First-principles data

[r2SCAN meta-GGA] hexagonal Ge3Sn in P63mc, hexagonal (remark: doubtful: it includes the strain energy of another functional's geometry): E_f = 0.07 eV per atom
[DFT-LDA] trigonal GaAl2P3 in P3m1, trigonal, in the GaAl2As3 lattice: calculated minimum direct energy gap = 1.405 eV
[DFT (PBE)] Rb2K4MnBi5 in Pmmn: volume per atom = 44.3 Å³/atom
[PBE+D3(BJ)] trigonal Al2SeS in P3m1, trigonal, P3m1 ordering, 33% unlike pairs: E_rel (reference: P-6m2 ordering, 33% unlike pairs) = 0.069 meV per atom
[DFT (PBEsol)] monoclinic Nb2VRe in P2/m, monoclinic, -1% strain applied along the [010] axis: a-axis length = 2.769 Å, unit cell dimension b = 4.380 Å, lattice parameter c = 5.187 Å, density = 11.36 g cm⁻³, mean nearest-neighbour (NN) spacing = 2.698 Å, shortest Re nearest-neighbour distance = 2.701 Å
[HSE06 hybrid DFT] Li2SbVO6 in R-3: calculated minimum direct energy gap = 3.236 eV
[r2SCAN meta-GGA] Ag2AuSn in P3m1, on the lattice of Ag2CuSn: calculated bandgap energy = 0.00 eV
[DFT (PBEsol)] omeiite (OsAs2), under biaxial strain of +1.5% in the (010) plane, other dimensions fixed: calculated minimum direct energy gap = 0.856 eV
[DFT (PBEsol)] trigonal Al2NP in P3m1, trigonal, under biaxial strain of +2% in the (0001) plane: volume per atom = 15.4 Å³/atom
[DFT-LDA] hexagonal BaSrV2O6 in P-6m2, hexagonal: net magnetic moment μ = 0.05 μB per atom
[DFT (PBE)] hexagonal Y3NTe3 in P-62m, hexagonal: lowest zone-center optical phonon frequency (negative if imaginary) = 63.25 cm⁻¹
[DFT (PBEsol)] ilmenite-type ZnSnO3 in R-3 (remark: doubtful): volume per atom = 11.4 Å³/atom
[DFT (PBEsol)] triclinic Sn2SiGeSe8 in P-1, triclinic, at p = 4 GPa: DOS within ~0.4 eV of E_F = 0.285 states/eV per atom
[DFT (PBEsol)] LuScTa2O8 in P2, -2% uniaxial strain along [001]: energy difference ΔE with respect to the unstrained lattice = 3.227 meV per atom, applied uniaxial stress (σ > 0 for tension) = -4.202 GPa
[PET-OMat-S (machine-learned potential)] AuZn3 in R-3m: c11 = 82.04 GPa, c12 = 85.42 GPa, c13 = 63.54 GPa, c33 = 148.6 GPa, c44 = 11.50 GPa
[PET-OMat-S (machine-learned potential)] CsCl-type ZnAg: G_VRH = 20.40 GPa, aggregate Young's modulus Y (VRH) = 56.69 GPa, c11 = 89.82 GPa, c12 = 83.38 GPa, c44 = 53.53 GPa, Voigt-Reuss-Hill Poisson ratio ν_VRH = 0.390; vs experiment: C11 101.9 GPa (ultrasonic pulse-echo data of Matsuo 1980), C44 54.8 GPa (ultrasonic pulse-echo data of Matsuo 1980)
[r2SCAN meta-GGA] monoclinic In2GeSiO7 in Cm, monoclinic, under biaxial strain of -3% in the (001) plane: average electron effective mass = 0.32 m₀
[DFT (PBEsol)] tetragonal FeCoB2 in I-4m2, tetragonal, +0.5% strain applied along the [100] axis: volume per atom = 7.7 Å³/atom
[PW91] cubic ZrAs in Fm-3m, cubic, under biaxial strain of +0.5% in the (001) plane: calculated bandgap energy = 0.00 eV; vs experiment: unstrained ZrAs (P63/mmc): band gap 0 eV (metallic, no gap)
[DFT (PBEsol)] monoclinic Sn3GeSi2N8 in Pm, monoclinic: calculated bandgap energy = 0.99 eV
[r2SCAN+D3(BJ)] hexagonal TlGaSeTe in P-6m2, hexagonal: calculated bandgap energy = 0.00 eV
[MACE-MPA-0 (machine-learned potential)] orthorhombic MgTi2O5 in Cmc21, orthorhombic: relative energy vs. the Cmcm polymorph = 18.03 meV per atom
[r2SCAN meta-GGA] InGeSbTe4 in I-4m2, at 4 GPa: DOS within ~0.2 eV of E_F = 0.304 states/eV per atom
[r2SCAN meta-GGA] rhombohedral HfZrO4 in R-3m, rhombohedral: average electron effective mass = 1.11 m₀